Compound, Symmetry, Case, Method, Theoretical energy gap [eV], experiment
Na2ScInCl6, "R3, #146", R3 order with 100% unlike pairs, DFT (PBEsol), 2.60, -
Nb4Ru4CN3, "Amm2, #38", -, HSEsol, 0.00, -
ScHf3Co8, R3m, -, BLYP, 0.00, -
cubic Heusler Mn3Ge, -, -, DFT-LDA, 0.00, "Mn3Ge (phase not stated): band gap 0 eV (a metal, no gap)"
Zr4SnC2Se, "P-6m2, #187", -2.25% biaxial strain in the (0001) plane, HSE06 hybrid DFT, 0.00, -
Ba3CaTa4Ir4, I4mm, +2.4% uniaxial strain along [100], OFR2, 0.00, -
CdSn4Se5, "I4/mmm, #139", -, HSE06 hybrid DFT, 0.00, -
Hf3SnS5Se3, "P3m1, #156", -, rev-vdW-DF2, 0.33, -
Pb2Sn6Se7S, Cm, -, r²SCANh, 1.13, -
V2Pt3, Immm, -, DFT-LDA, 0.00, -
Pt2Co3In3, "P-62m, #189", -, DFT (PBEsol), 0.00, -
Sc2CrCu9, "P4/mmm, #123", on the lattice of Sc2CrNi9, r2SCAN meta-GGA, 0.00, -
Cd4MnS4Se, "I-4, #82", spins ferromagnetic, N12, 0.83, -
GaAlN2, "P3m1, #156", P3m1 order with 38% unlike pairs, r2SCAN meta-GGA, 3.22, -
NaLiZnS2, "P3m1, #156", "+1.5% biaxial strain in the (0001) plane, other dimensions held", HSE12, 3.26, "unstrained NaLiZnS2 (alloy, P-3m1): band gap 3.41 eV (UV-Vis transmission)"
BaCa2Sn, Cmcm, +0.8% biaxial strain in the (001) plane, r²SCAN+D3(BJ)-ATM+SOC, 0.00, -